Computed values

PBEsol predicts that In<sub>2</sub>CaSiGe (C2/m) has a volume of 24.0 Å³ per atom.
PBEsol predicts that intermetallic NbPdAl (I4mm) has a volume of 15.2 Å³ per atom.
PET-OMat-S (machine-learned potential) gives Ta2Al3Co3 (C222) a volume of 14.0 Å³ per atom.
PBEsol gives intermetallic Zr<sub>4</sub>Mo (I4/m) a volume of 20.6 Å³ per atom.
r2SCAN gives Ga<sub>7</sub>P<sub>2</sub>Bi<sub>4</sub>Sb (R3m) a volume of 28.0 Å³ per atom.
r2SCAN+rVV10 predicts that WOBr<sub>4</sub> (tungsten oxytetrabromide) (P1) has a volume of 26.2 Å³ per atom.
r2SCAN+D4 gives hexagonal GaInO<sub>3</sub> (P6<sub>3</sub>/mmc) (-1.5% strain applied along the [11-20] axis) a volume of 11.4 Å³ per atom. When unstrained GaInO3 (P63/mmc) is measured, the volume is 11.42 Å³/atom (diffraction).
HSE06+D3 gives AlGaSSe2 (R3m) a volume of 22.0 Å³ per atom.
rVV10 predicts that PtV<sub>2</sub>S<sub>2</sub>Se<sub>4</sub> (P3m1) has a volume of 20.6 Å³ per atom.
PBEsol predicts that CdPO<sub>2</sub>Cl (P2<sub>1</sub>/m) has a volume of 16.0 Å³ per atom.
PET-MAD-S 1.6 (machine-learned potential) gives AlGa<sub>5</sub>P<sub>5</sub>As (P3m1) a volume of 20.7 Å³ per atom.
r2SCAN gives Fe2CoPt6Ni3 (C2/m) a volume of 13.5 Å³ per atom.
r2SCAN gives YTa2Ru3 (P4/mmm) a volume of 17.2 Å³ per atom.
PBEsol gives the titanium platinum silicide TiPtSi (F-43m) a volume of 16.6 Å³ per atom.
LDA gives Ga2S2Se (Imm2) a volume of 21.5 Å³ per atom.
PBEsol gives CaMg2S3 (Immm) a volume of 19.1 Å³ per atom.
PBEsol predicts that WSnCu<sub>6</sub>Se<sub>4</sub>S<sub>4</sub> (Imm2) has a volume of 20.5 Å³ per atom.
r2SCAN predicts that In<sub>2</sub>AlCo<sub>3</sub>Ir<sub>3</sub>Sc<sub>3</sub> (Imm2) has a volume of 15.2 Å³ per atom.
PBEsol gives TaNi5 (Cmmm) a volume of 11.4 Å³ per atom.
BEEF-vdW predicts that intermetallic HfZrIn (P4/nmm) has a volume of 23.5 Å³ per atom.
SOGGA gives SrTa<sub>2</sub>O<sub>6</sub> (strontium metatantalate) (P4/mmm) a volume of 13.6 Å³ per atom. Experiment gives SrTa2O6 (Pnma) a volume of 13.12 Å³/atom (diffraction).
PBEsol gives monoclinic MgBaB₂O₅ (C2) ((100) biaxial strain, ε = +0.5%) a volume of 13.0 Å³ per atom.
HSE06 predicts that ZrN (zirconium nitride) (P-62m) ((0001) plane strained biaxially by +1.2%) has a volume of 13.2 Å³ per atom. When unstrained ZrN (Fm-3m) is measured, the volume is 11.99 Å³/atom (diffraction).
PET-OMAD-S (machine-learned potential) predicts that the lutetium thallium sulfide LuTlS<sub>2</sub> (R-3m) has a volume of 23.8 Å³ per atom.